First-principles data

crystal  space group  system  method  remark  result  measured
Zr₂GeC MAX phase  -  -  r2SCAN  -  density of states within about 0.2 eV of the Fermi level 0.361 states/eV per atom  -
L12 VCo₃  -  under biaxial strain of +2.4% in the (001) plane, other dimensions fixed  MS2  -  density of states within about 0.2 eV of the Fermi level 0.558 states/eV per atom; mean Fermi velocity 3.022 10⁵ m/s  -
In₄NSb₃  I222, no. 23  -  PBEsol  doubtful: the k-mesh, or the interpolation on it, may be too coarse  density of states within about 0.2 eV of the Fermi level 0.479 states/eV per atom  -
AuSO4  I-4  -  PBEsol  doubtful: a missing or small moment may come from starting with too little spin, or none  density of states within about 0.2 eV of the Fermi level 0.686 states/eV per atom  -
MgPbBi₂  P4/mmm, no. 123  -  MS-B86bl  -  density of states within about 0.2 eV of the Fermi level 0.484 states/eV per atom; mean Fermi velocity 9.367 10⁵ m/s  -
CaCu₂Ga  R-3m, no. 166  -  PBEsol  -  density of states within about 0.2 eV of the Fermi level 0.429 states/eV per atom; mean Fermi velocity 7.201 10⁵ m/s; shear modulus (Hill average) 33.57 GPa; Young's modulus (Hill average) 85.44 GPa; elastic constant C11 168.4 GPa; elastic constant C12 58.32 GPa  -
Ca₂YSe₃  P-3m1, no. 164  cell parameters taken from Ca₂YS₃  r²SCAN+D3(BJ)-ATM  -  density of states within about 0.2 eV of the Fermi level 0.200 states/eV per atom  -
Mn₃Ge  Pm-3m, no. 221  -  WC  -  density of states within about 0.2 eV of the Fermi level 1.133 states/eV per atom; mean Fermi velocity 1.843 10⁵ m/s; spin polarisation near the Fermi level 63.26 %; largest spin moment on one atom 1.643 μB; magnetocrystalline anisotropy (positive for an easy axis) 0.000 meV/atom; magnetocrystalline anisotropy per volume (positive for an easy axis) 0.000 MJ/m³  Mn3Ge (D0_22, I4/mmm): magnetic anisotropy constant 0.91 MJ/m³ (298 K); Mn3Ge (hexagonal, breathing kagome, P63/mmc): ordered moment 2.2 μB (for Mn, 10 K, polarized neutron diffraction)
Pd₂Fe₃Ni₂  R3m, no. 160  -  PBEsol  -  density of states within about 0.2 eV of the Fermi level 0.897 states/eV per atom; spin polarisation near the Fermi level -62.18 %; largest spin moment on one atom 2.778 μB  -
BaNbP₂  R-3m, no. 166  -  OFR2  -  density of states within about 0.2 eV of the Fermi level 0.642 states/eV per atom; mean Fermi velocity 3.530 10⁵ m/s  -
HfRu₃C  Pm-3m, no. 221  (110) plane strained biaxially by +1.6%  HSE06  -  density of states within about 0.2 eV of the Fermi level 0.185 states/eV per atom  -
Ta₄Re  I4/m, no. 87  pressurized to 5 GPa  v2-sregTM  -  density of states within about 0.2 eV of the Fermi level 0.782 states/eV per atom  -
V (vanadium)  P6₃/mmc, no. 194  -  r2SCAN  -  density of states within about 0.2 eV of the Fermi level 1.436 states/eV per atom; mean Fermi velocity 2.575 10⁵ m/s  -
SnAu2SbBi2  Cm  -  HSE06  doubtful: it relaxed to a cell whose proportions differ from the given one's by over 8%  density of states within about 0.2 eV of the Fermi level 0.286 states/eV per atom  -
Hf3Zr3FeSb2  P-62m  -  mBEEF  -  density of states within about 0.2 eV of the Fermi level 0.998 states/eV per atom  -
TiS  P-6m2  -  PBEsol+SOC  -  density of states within about 0.2 eV of the Fermi level 0.189 states/eV per atom  -